DFT results

rev-vdW-DF2 run on trigonal TaHfN2 (P-3m1) finished: softest optical mode frequency at q = 0 (negative if unstable) = 123.5 cm⁻¹
DFT-PBE run on tetragonal NiSi3P4 (I-42m) finished: softest optical mode frequency at q = 0 (negative if unstable) = 135.5 cm⁻¹
DFT (LDA) run on rhombohedral TaTe2 (R-3m), +3% uniaxial strain along [11-20], other dimensions held finished: softest optical mode frequency at q = 0 (negative if unstable) = 110.5 cm⁻¹
PET-MAD-S 1.6 (machine-learned potential) run on trigonal Zr2TaSi3C6 (P3m1) finished: softest optical mode frequency at q = 0 (negative if unstable) = 37.67 cm⁻¹
PW91 run on rhombohedral ordered Cd0.5Zn0.5Se (R3m), +3% biaxial strain in the (0001) plane finished: softest optical mode frequency at q = 0 (negative if unstable) = 43.72 cm⁻¹
DFT-PBE run on HgSn2 (Fm-3m) finished: softest optical mode frequency at q = 0 (negative if unstable) = 60.37 cm⁻¹
revPBE run on tetragonal AlTlAs2 (P4/mmm), at 1.5 GPa finished: softest optical mode frequency at q = 0 (negative if unstable) = 22.26 cm⁻¹
DFT-PBEsol run on LiBiO2 (I41/amd) finished: softest optical mode frequency at q = 0 (negative if unstable) = -183.7 cm⁻¹
DFT-PBE run on 2H-ZnS finished: softest optical mode frequency at q = 0 (negative if unstable) = 70.25 cm⁻¹, average high-frequency dielectric constant = 5.869, n∞ (orientational average) = 2.423, birefringence (ne − no) = 0.024 [experiment: ZnS (cubic, F-43m): electronic permittivity = 5.13, refractive index = 2.35 (at 633 nm, bulk); ZnS (wurtzite, P63mc): size of the birefringence = 0.004 (single crystal, at 1400 nm)]
MACE-MPA-0 (machine-learned potential) run on ReSSe, freestanding sheet finished: softest optical mode frequency at q = 0 (negative if unstable) = 99.40 cm⁻¹
DFT-PBE run on tetragonal ZrPbO2Se (P4/mmm) finished: softest optical mode frequency at q = 0 (negative if unstable) = -124.5 cm⁻¹
DFT-PBE run on trigonal ZnCdCaS3 (P3m1), -1% biaxial strain in the (0001) plane finished: softest optical mode frequency at q = 0 (negative if unstable) = 29.23 cm⁻¹, average high-frequency dielectric constant = 5.236, n∞ (orientational average) = 2.288
PET-OMat-S (machine-learned potential) run on K2LuAgI6 (Fm-3m) finished: softest optical mode frequency at q = 0 (negative if unstable) = -33.66 cm⁻¹
DFT-PBEsol run on tetragonal CuO (P4_2/mmc) finished: softest optical mode frequency at q = 0 (negative if unstable) = 176.1 cm⁻¹
DFT-PBEsol run on 4H-Ge finished: softest optical mode frequency at q = 0 (negative if unstable) = 46.69 cm⁻¹
DFT (LDA) run on wurtzite InSb (P6_3mc), +3% biaxial strain in the (11-20) plane finished: softest optical mode frequency at q = 0 (negative if unstable) = 33.36 cm⁻¹
DFT (LDA) run on hcp Ag (P63/mmc), -0.5% uniaxial strain along [0001] finished: softest optical mode frequency at q = 0 (negative if unstable) = 77.19 cm⁻¹
PET-OMat-S (machine-learned potential) run on trigonal ordered Ge0.125Si0.875C (P3m1) finished: softest optical mode frequency at q = 0 (negative if unstable) = 95.46 cm⁻¹
DFT-PBEsol run on Fe2SSe (P-6m2) finished: softest optical mode frequency at q = 0 (negative if unstable) = 117.8 cm⁻¹
MACE-MPA-0 (machine-learned potential) run on anti-Ruddlesden–Popper Ca4As2O, +2% uniaxial strain along [001] finished: softest optical mode frequency at q = 0 (negative if unstable) = 39.12 cm⁻¹
MACE-MPA-0 (machine-learned potential) run on hexagonal Al3Cu3Ir2 (P-6m2) finished: softest optical mode frequency at q = 0 (negative if unstable) = -37.14 cm⁻¹
MACE-MPA-0 (machine-learned potential) run on rhombohedral SnNiCuAg (R3m) finished: softest optical mode frequency at q = 0 (negative if unstable) = 33.32 cm⁻¹
DFT-PBEsol run on trigonal Al2GaAs3 (P3m1), on the lattice of GaAl2P3 finished: softest optical mode frequency at q = 0 (negative if unstable) = 47.09 cm⁻¹, average high-frequency dielectric constant = 9.950
PET-MAD-S 1.6 (machine-learned potential) run on W2MoSi6 (C2/m) finished: softest optical mode frequency at q = 0 (negative if unstable) = 128.4 cm⁻¹
DFT-PBEsol run on cubic NbKO3, +2.4% uniaxial strain along [111] finished: softest optical mode frequency at q = 0 (negative if unstable) = -210.2 cm⁻¹, average high-frequency dielectric constant = 6.535, n∞ (orientational average) = 2.556, birefringence (ne − no) = 0.014 [experiment: unstrained NbKO3 (Amm2): refractive index = 2.2 (single crystal, at 633 nm), size of the birefringence = 0.1478 (single crystal); unstrained NbKO3 (Pm-3m): electronic permittivity = 4.69]
PBE+D3(BJ) run on trigonal AlBiPAs (P3m1) finished: softest optical mode frequency at q = 0 (negative if unstable) = 29.56 cm⁻¹
PET-OMat-S (machine-learned potential) run on HfZrO4 (P-4m2), -0.75% biaxial strain in the (001) plane finished: softest optical mode frequency at q = 0 (negative if unstable) = 84.71 cm⁻¹
PET-OMAD-S+D3(BJ) (machine-learned potential) run on tetragonal Hg2RbAsSe (I-4m2) finished: softest optical mode frequency at q = 0 (negative if unstable) = -39.17 cm⁻¹
PET-MAD-S 1.6 (machine-learned potential) run on monoclinic GaIn5Sb6 (Cm) finished: softest optical mode frequency at q = 0 (negative if unstable) = 37.15 cm⁻¹
MACE-MPA-0 (machine-learned potential) run on cubic OsSi (Pm-3m), +3% shear strain between [110] and [001] finished: softest optical mode frequency at q = 0 (negative if unstable) = 164.8 cm⁻¹
MACE-MPA-0 (machine-learned potential) run on Ni3Cu5 (Cm) finished: softest optical mode frequency at q = 0 (negative if unstable) = 116.1 cm⁻¹
PET-OMat-S (machine-learned potential) run on LuScO3 (R3m) finished: softest optical mode frequency at q = 0 (negative if unstable) = 116.2 cm⁻¹